{"compound": "CaHfO3 (calcium hafnate)", "space_group": "R-3", "method": "DFT (r2SCAN)", "second-order elastic constant C33 [GPa]": 188.2, "second-order elastic constant C44 [GPa]": 61.87, "ν (Hill average)": 0.301, "polycrystalline longitudinal sound velocity [km s⁻¹]": 5.956, "speed of sound (shear waves, polycrystal) [km s⁻¹]": 3.179, "Debye temperature ΘD from the average sound velocity [K]": 444.5}
{"compound": "PuGa2", "space_group": "P6/mmm", "system": "(11-20)-plane biaxial strain: +2.25%", "method": "PBEsol+SOC", "magnetic moment [μB per atom]": 1.7}
{"compound": "Ti2IrCo", "space_group": "R-3m", "method": "MACE-MPA-0 (machine-learned potential)", "G_Hill [GPa]": 34.89, "Young's modulus (Voigt–Reuss–Hill average) [GPa]": 98.50, "ν (Hill average)": 0.412, "polycrystalline longitudinal sound velocity [km s⁻¹]": 4.816, "speed of sound (shear waves, polycrystal) [km s⁻¹]": 1.867, "Debye temperature ΘD from the average sound velocity [K]": 259.1}
{"compound": "ordered In0.8Al0.2P0.4Sb0.6", "space_group": "Imm2", "system": "same cell size and shape as In4AlAs2Sb3", "method": "PET-MAD-S 1.6 (machine-learned potential)", "bulk modulus [GPa]": 44}
{"compound": "CsNa2VSe4", "space_group": "I-42m", "method": "AM05", "G_Hill [GPa]": 7.22, "Young's modulus (Voigt–Reuss–Hill average) [GPa]": 19.12, "second-order elastic constant C11 [GPa]": 36.00, "second-order elastic constant C12 [GPa]": 15.74, "second-order elastic constant C13 [GPa]": 10.58}
{"compound": "C28H32ZnO9", "space_group": "C2", "method": "rVV10", "remark": "doubtful: the cell isn't fully relaxed; without LO-TO splitting", "highest optical phonon frequency at Γ [cm-1]": 3406}
{"compound": "monoclinic CaGe2O5", "system": "at 4 gigapascals", "lab value": "CaGe2O5 (P1) at ambient pressure: volume 11.28 Å³/atom (diffraction)", "method": "DFT (r2SCAN)", "cell volume per atom [Å^3/atom]": 11}
{"compound": "TiMo4", "space_group": "I4/m", "method": "hybrid DFT (HSE06)", "average DOS within approximately ±0.2 eV of the Fermi level [states/eV per atom]": 0.505}
{"compound": "Cs2NiBrCl5", "space_group": "I4mm", "method": "rSCAN", "calculated band gap Eg [eV]": 0.8}
{"compound": "Ba2CaO3", "space_group": "P-3m1", "method": "OFR2", "formation energy [eV per atom]": -2.7}
{"compound": "MnNbZn4", "space_group": "F-43m", "method": "SCAN", "magnetic moment [μB per atom]": 0.1}
{"compound": "Cu3CdSn2O6", "space_group": "P4mm", "method": "vdW-DF-cx", "remark": "doubtful: a missing or small moment may come from starting with too little spin, or none", "average DOS within approximately ±0.4 eV of the Fermi level [states/eV per atom]": 0.266}
{"compound": "Pt3Ag5", "space_group": "Cmmm", "method": "PET-MAD-S 1.6 (machine-learned potential)", "lowest q = 0 optical phonon frequency ν_opt (minus sign if imaginary) [cm-1]": 62.67}
{"compound": "AlFeO3", "space_group": "R-3c", "method": "DFT (r2SCAN)", "highest spin moment of any atom [Bohr magnetons]": 4.196, "median optical excitation energy [eV]": 5.922}
{"compound": "C3H3BrN2O3", "space_group": "P21/m", "method": "rVV10", "formation energy [eV per atom]": -0.1}
{"compound": "Hf2FePtSb2", "space_group": "I-42d", "system": "(001)-plane biaxial strain: -1.2%", "method": "DFT-PBEsol", "remark": "doubtful", "electron effective mass m* [m0]": 1.81}
{"compound": "Hf2SnS4Se2", "space_group": "P3m1", "method": "DFT (LDA)", "cell volume per atom [Å^3/atom]": 22}
{"compound": "AgLa2O3H", "space_group": "Immm", "method": "DFT-PBEsol", "cell volume per atom [Å^3/atom]": 14}
{"compound": "CaSiOSe2", "space_group": "P212121", "method": "DFT-PBEsol", "formation energy [eV per atom]": -1.8}
{"compound": "AgBr4", "space_group": "C2/m", "method": "PET-MAD-S 1.6 (machine-learned potential)", "remark": "doubtful: it includes the strain energy of another functional's geometry", "formation energy [eV per atom]": -0.3}
{"compound": "PtCu5Al4", "space_group": "P3m1", "method": "r2SCAN+D3(BJ)-ATM+SOC", "calculated band gap Eg [eV]": 0.0}
{"compound": "MgCu2SiSSe3", "space_group": "Cm", "system": "(001)-plane biaxial strain: +0.8%", "method": "PET-MAD-S 1.6 (machine-learned potential)", "elastic strain energy [meV/atom]": 0.603, "direction-averaged in-plane stress σip (positive for tension) [GPa]": 0.563}
{"compound": "Ni7Ir", "space_group": "P4/mmm", "method": "PBEsol+DMFT", "long-time d-shell moment in the paramagnet (maximum over sites) [Bohr magnetons]": 0.504, "highest instantaneous on-site magnetic moment of the d electrons [Bohr magnetons]": 1.054, "QP mass enhancement": 2.017}
{"compound": "alpha-nickel molybdate", "system": "(100)-plane biaxial strain: +2.4%", "lab value": "unstrained NiMoO4 (C2/m): ordered moment 1.45 μB (for Ni, 1.5 K, neutron powder diffraction)", "method": "B3PW91", "highest spin moment of any atom [Bohr magnetons]": 1.710}
{"compound": "Mo3VS8", "space_group": "Pmm2", "method": "GFN1-xTB (tight binding)", "remark": "doubtful: it relaxed to a cell whose proportions differ from the given one's by over 8%", "calculated band gap Eg [eV]": 0.0}
{"compound": "La2Au6Al", "space_group": "P-3m1", "method": "r2SCAN+rVV10+SOC", "average DOS within approximately ±0.2 eV of the Fermi level [states/eV per atom]": 0.417}
{"compound": "BaTi2O5 (barium dititanate)", "space_group": "Pnma", "system": "+1.5% equibiaxial strain in (100), other strain components zero", "method": "MACE-MPA-0 (machine-learned potential)", "elastic strain energy [meV/atom]": 4.637, "direction-averaged in-plane stress σip (positive for tension) [GPa]": 3.237}
{"compound": "C14H8S2", "space_group": "P21/c", "lab value": "optical gap 3.25 eV (powder, absorption edge in diffuse reflectance)", "method": "evGW0@r2SCAN", "calculated band gap Eg [eV]": 4.6}
{"compound": "Pb3CdSe4", "space_group": "I4/mmm", "method": "DFT (LDA)", "cell volume per atom [Å^3/atom]": 26}
{"compound": "Ba2Al3FeO8", "space_group": "P3", "method": "PBEsol+SOC", "magnetic moment [μB per atom]": 0.4}
{"compound": "CoPdPt6Ni6", "space_group": "Cm", "method": "EAM (force field)", "G_Hill [GPa]": 59.96, "Young's modulus (Voigt–Reuss–Hill average) [GPa]": 163.5, "ν (Hill average)": 0.364, "polycrystalline longitudinal sound velocity [km s⁻¹]": 4.253, "speed of sound (shear waves, polycrystal) [km s⁻¹]": 1.969, "Debye temperature ΘD from the average sound velocity [K]": 281.2}
{"compound": "BeHgZn2Te4", "space_group": "R3m", "method": "PET-OMAD-S (machine-learned potential)", "G_Hill [GPa]": 19.03, "Young's modulus (Voigt–Reuss–Hill average) [GPa]": 50.40, "second-order elastic constant C11 [GPa]": 73.83, "second-order elastic constant C12 [GPa]": 31.50, "second-order elastic constant C13 [GPa]": 31.92, "second-order elastic constant C33 [GPa]": 95.01}